DFT results

r²SCANh predicts that trigonal AlGa3In2P6 in P3m1 has a calculated direct gap Eg,dir of 1.857 eV.
In the lab, unstrained YPO4 (I41/amd) shows an optical gap of 8.55 eV (powder, 7 K, exciton peak in VUV luminescence excitation spectrum). r2SCAN predicts that tetragonal YPO4 in I4_1/amd (using the YAsO4 cell parameters) has a calculated direct gap Eg,dir of 6.046 eV.